[r2SCAN+rVV10] rhombohedral RbLuTe2 in R-3m, no. 166: cell volume per atom = 35.7 Å3/atom
[r2SCAN] antiperovskite Ca3GeN: cell volume per atom = 22.0 Å3/atom; vs experimental value: volume 21.53 Å³/atom (diffraction)